Simulation summary

Q: What does PBE+D3 give for the (010) face of orthorhombic K2CuAs (No. 63) (19.1 Å slab)?
A: The work function is 1.88 eV.

Task: estimate the optB88-vdW result for a (0001) thin film of Zr3Al (thickness of about 10 Å, with substitution of the outermost Zr by Nb).
Answer: work function 4.50 eV

Q: What does DFT (r2SCAN) give for an ultrathin sheet of monoclinic VSnS4 (No. 10) (1L)?
A: The work function is 6.29 eV.

Q: What does DFT-PBEsol give for the (11-20) face of hexagonal CoTe (No. 194) (7.9 Å slab)?
A: The work function is 4.63 eV.

Task: estimate the DFT-PBEsol result for a (101) thin film of Th2Al (thickness of about 9 Å, with substitution of the outermost Al by In).
Answer: work function 3.43 eV

Q: What does DFT-PBE give for the (100) face of orthorhombic CuSbS2 (No. 31) (7.7 Å slab)?
A: The work function is 4.47 eV.
When CuSbS2 (Pnma) is measured, the work function is 4.82 eV (surface cleaned in vacuo, no thermal treatment, Sb- and S-rich surface, XPS).

Q: What does DFT (LDA) give for the (001) surface of ReSTe (F-43m) (10.2 Å film)?
A: The work function is 4.88 eV.

Q: What does DFT-PBEsol give for the (100) face of tetragonal ordered Si1.5Ge0.5C (No. 119) (9.8 Å slab)?
A: The work function is 4.52 eV.

Q: What does DFT-PBE give for the (10-10) surface of NaHg2 (P6/mmm) (17.9 Å film)?
A: The work function is 3.82 eV.

Task: estimate the PW91 result for the (100) surface of Y2AlSi2 (Immm) (4.1 Å film).
Answer: work function 3.61 eV

Q: What does DFT-PBE give for a (11-20) film of MoC (about 7 Å thick)?
A: The work function is 4.26 eV.

Q: What does revPBE give for a sheet of TiSSe (P3m1) (3 layers) (remark: doubtful)?
A: The work function is 5.46 eV.

Q: What does DFT-PBE give for the point defect P_S (6-fold site) in a sheet of GeBi2S2Te2 (1/8 substitution) (remark: doubtful)?
A: The work function is 5.49 eV.

Q: What does DFT-PBE give for the (001) face of alpha-SrSi2 (4.9 Å slab)?
A: The work function is 3.33 eV.

Q: What does DFT-PBE give for the (100) surface of MgPb (Pmma) (16.0 Å film) (remark: doubtful: the cells may differ in a second way, such as a distortion that only some of them made, so their differences needn't come from the stated change)?
A: The work function is 3.75 eV.

Task: estimate the DFT-PBE result for an ultrathin sheet of 3R-NbSe2 (No. 160) (4L).
Answer: work function 5.57 eV
Experiment gives NbSe2 (P63/mmc) a work function of 5.9 eV.

Task: estimate the DFT (LDA) result for the (100) surface of Ag2PdO2 (Immm) (9.2 Å film).
Answer: work function 5.27 eV

Q: What does DFT-PBEsol give for the (100) face of orthorhombic Hf4CN (No. 65) (11.3 Å slab)?
A: The work function is 3.62 eV.

Task: estimate the DFT-PBEsol result for the (001) face of CaC2-type LaC2 (13.1 Å slab).
Answer: work function 4.14 eV

Task: estimate the HSEsol result for a (100) thin film of OsSb2 (thickness of about 9 Å, with substitution of the outermost Sb by As) (remark: doubtful: this k-mesh is coarse for a metal).
Answer: work function 5.10 eV

Q: What does DFT-PBEsol give for the (101) face of tetragonal Co2B (No. 140) (6.4 Å slab)?
A: The work function is 4.82 eV.

Task: estimate the PBE+D3(BJ) result for the (11-20) face of trigonal CSi3 (No. 156) (5.1 Å slab).
Answer: work function 5.14 eV

Task: estimate the DFT-PBE result for the (001) face of osbornite (TiN) (18.9 Å slab).
Answer: work function 2.67 eV
Measurements on TiN (Fm-3m) find a work function of 3.75 eV.

Q: What does SCAN give for the (001) face of orthorhombic W2MoSi6 (No. 21) (19.8 Å slab)?
A: The work function is 4.26 eV.